Computed values

formula; space group; system; measured; theory; remark; highest zone-center phonon frequency [cm-1]
scandium aluminum nitride (ScAl₂N₃); No. 186; +2.25% shear, axes [1-100] and [11-20]; -; r2SCAN meta-GGA; without LO-TO splitting; 840
InAlS3; R32; -; -; MACE-MPA-0+D3(BJ) (machine-learned potential); without LO-TO splitting; 361
α-cristobalite SiO₂; No. 92; +2.4% equibiaxial strain in (001); unstrained SiO2 (P41212): highest zone-centre phonon = 1196 cm⁻¹ (powder, infrared spectroscopy); DFT (PBEsol); without LO-TO splitting; 1196
SiGe₇; No. 25; -; -; DFT (PBE); without LO-TO splitting; 371
2H-SnS₂; No. 164; +2% equibiaxial strain in (0001); unstrained SnS2 (P-3m1): highest zone-centre phonon = 339 cm⁻¹ (single crystal, room-temperature far-infrared reflectivity); PBE+D3(BJ); without LO-TO splitting; 319
Hg₂SSe; No. 115; -; -; MACE-MPA-0 (machine-learned potential); without LO-TO splitting; 202
WS2; P63/mmc; +3.6% biaxial strain in the (0001) plane, other dimensions held; unstrained WS2 (P63/mmc): highest zone-centre phonon = 438.3 cm⁻¹ (powder, 300 K, infrared reflectance); GFN1-xTB (tight binding); without LO-TO splitting; 425
GeSnO₄; No. 65; uniaxial strain ∥ [010]: +3%; -; SevenNet-l3i5 (machine-learned potential); without LO-TO splitting; 720
scandium indium aluminum nitride (ScIn₂Al₂N₅); No. 12; -; -; PET-OMat-S (machine-learned potential); without LO-TO splitting; 687
wurtzite AlN; P63mc; -3% biaxial strain in the (11-20) plane; AlN (F-43m): highest zone-centre phonon = 646 cm⁻¹ (film, infrared spectroscopic ellipsometry); DFT (PBE); without LO-TO splitting; 741
Cr₃Li₂SO₈; No. 166; -; -; PET-OMat-S (machine-learned potential); without LO-TO splitting; 636
yttrium aluminum antimonide (YAl₃Sb₄); No. 25; -; -; PET-MAD-S 1.6 (machine-learned potential); without LO-TO splitting; 351
ruthenium arsenide (RuAs₂); No. 58; at the lattice parameters of RuP₂; -; MACE-MPA-0 (machine-learned potential); without LO-TO splitting; 377
In2PAs; P-4m2; +2% uniaxial strain along [001]; -; DFT (PBEsol); without LO-TO splitting; 293
magnesium cadmium zinc oxide (MgCdZn₂O₄); No. 38; (001)-plane biaxial strain: +2.4%, cell clamped out of plane; -; DFT (PBE); without LO-TO splitting; 524
body-centered tetragonal ZnO; -; +3% equibiaxial strain in (001); ZnO (P63mc): highest zone-centre phonon = 552 cm⁻¹ (the silent B1 mode, at 10 K, by inelastic neutron scattering, on a single crystal); DFT (PBEsol); without LO-TO splitting; 567